Calculated properties

crystal, symmetry, system, measured, theory, atomic volume [A^3/atom]
3R-TaSe2, R3m, -, TaSe2 (P63/mmc): volume = 21.75 Å³/atom (diffraction), DFT (LDA), 20.8
Na₃ClBr₂, P-3m1, -, -, SCAN, 24.5
Sc6RuTe2, P-62m, -0.75% uniaxial strain along [1-100], -, DFT-PBEsol, 21.3
CaTcF₆, R-3, -, -, WC, 17.8